DFT results

Formula & Space group & System & Method & Remark & Result & measured \\
\hline
zinc-blende CdO & - & (110) face, 7.1 Å thick film & r2SCAN & doubtful: it includes the strain energy of another functional's geometry & surface energy 0.95 J/m^2 & CdO (Fm-3m): mean surface energy = 0.5 J/m² (rough surface enthalpy from heat of dissolution of powder, heat of solution calorimetry) \\
HfZrO4 & P21 & - & PBE & - & minimum interatomic distance 2.054 Å & - \\
Cu2Sb-type MnAlGe & P4/nmm & - & PBEsol & - & mean density of states in a window of roughly ±0.2 eV centred on EF 0.533 states/eV per atom; spin polarisation of the electronic states near the Fermi level -49.87 %; maximum local spin moment 1.734 μB & ordered moment = 1.4 μB (powder, for Mn, neutron diffraction) \\
monoclinic WAs2 & C2/m & - & PBE & - & minimum interatomic distance 2.470 Å & - \\
trigonal K2Sb2ZrS6 & P-3 & neutral point defect S_Sb, 33-atom supercell & PBEsol & - & net spin magnetisation per cell 1 μB; maximum local spin moment 0.172 μB & - \\
HfNiSi4 & R-3m & - & optB88-vdW & - & theoretical electronic band gap 0.00 eV & - \\
triclinic ordered Hf0.125Zr0.125Ti0.75O2 & P1 & - & MACE-MPA-0+D3(BJ) (machine-learned potential) & doubtful: the cells may differ in a second way, such as a distortion that only some of them made, so their differences needn't come from the stated change & cell volume per atom 12.3 Å3/atom & - \\
trigonal RbLi2Au3 & P-3m1 & - & PBEsol & doubtful: it includes the strain energy of another functional's geometry & ΔHf -0.28 eV per atom & - \\
Ni & Fm-3m & (001) surface, 6.9 Å film & PBEsol & - & mean density of states in a window of roughly ±0.2 eV centred on EF 1.785 states/eV per atom; spin polarisation of the electronic states near the Fermi level -80.81 %; maximum local spin moment 0.700 μB & - \\
cubic ordered Si0.5Sn0.5 & F-43m & neutral point defect V_Si, Sn-rich environment, 32 atoms per supercell & PBE+rVV10L & doubtful: it includes the strain energy of another functional's geometry & formation energy 1.79 eV & - \\
Ge2Si & Pmn21 & Sb substituting for Ge (next to 3 Ge and 1 Si), 1 in 16 & LDA & - & lattice constant a 3.941 Å; b 12.00 Å; unit cell dimension c 5.541 Å; average nearest-neighbor distance at the 4-coordinate dopant site 2.600 Å; change in cell volume per atom 2.244 % & - \\
triclinic ordered In0.6Al0.4As0.8P0.2 & P1 & - & PBEsol & - & cell volume per atom 25.3 Å3/atom & - \\
rhombohedral ordered Al0.2Sc0.8N & R-3m & neutral point defect V_N (site 3 of 3), 40-atom supercell & r2SCAN & - & theoretical largest gap near EF 0.327 eV; theoretical energy gap between occupied and unoccupied states 0.000 eV & - \\
In3P2As & P3m1 & neutral In vacancy (next to 4 P), 24-atom cell & PBEsol & - & average outward relaxation of the first-neighbor shell around the defect -0.225 Å; largest displacement magnitude among host-lattice atoms 0.309 Å & - \\
heazlewoodite (Ni3S2) & - & (0001) face, 7.0 Å thick film & r2SCAN & doubtful: it includes the strain energy of another functional's geometry & surface energy 1.43 J/m^2 & - \\
CoNiRu & Imm2 & (010) surface, 3.5 Å film & PBEsol & - & work function 5.14 eV & - \\
rhombohedral CdHfO3 & R3c & neutral point defect V_Hf, 70-atom supercell & PBEsol & - & average outward relaxation of the first-neighbor shell around the defect 0.165 Å; largest displacement magnitude among host-lattice atoms 0.805 Å & - \\
monoclinic ordered Sn0.25Ge0.25Si0.5O2 & Pm & - & SevenNet-0 (machine-learned potential) & - & cell volume per atom 9.5 Å3/atom & - \\
hexagonal Pt6SiGe2 & P-6 & - & PBE & - & mean density of states in a window of roughly ±0.4 eV centred on EF 0.210 states/eV per atom & - \\
Ge3Si3N8 & P-6 & Ga substituting for Ge, 1 in 6 & PBEsol & - & substitutional energy 0.95 eV & - \\
Pb5Se3Te2 & C2/m & (100) surface, 12.7 Å film & PBEsol & - & average nearest-neighbor distance 2.900 Å; slab thickness between the outermost nuclei 11.18 Å; minimum interatomic distance 2.790 Å & - \\
rhombohedral ordered Si0.5Ge0.25Sn0.25 & R3m & - & LDA & doubtful: it includes the strain energy of another functional's geometry & ΔHf 0.11 eV per atom & - \\
InP & - & (110) face, 10.5 Å thick film & PBE+D3(BJ) & - & ionisation energy 5.19 eV & ionisation energy = 5.85 eV ((110) face, photoemission) \\
beta-tin-type InSb & I-4m2 & (100) surface, 11.6 Å film & LDA & - & mean density of states in a window of roughly ±0.2 eV centred on EF 0.362 states/eV per atom & - \\